{"compound": "TaGeW₂Si₂", "space_group": "Amm2", "method": "PBEsol", "cell volume per atom [A^3/atom]": 15}
{"compound": "C₄₂F₂₈", "space_group": "P1̄", "method": "r2SCAN+rVV10", "cell volume per atom [A^3/atom]": 12}
{"compound": "InGaPAs", "space_group": "Cm", "method": "PBEsol", "cell volume per atom [A^3/atom]": 24}
{"compound": "indium oxide (In₂O₃)", "space_group": "Cmc2₁", "measured": "In2O3 (R-3c): volume = 12.61 Å³/atom (diffraction)", "method": "r2SCAN", "cell volume per atom [A^3/atom]": 19}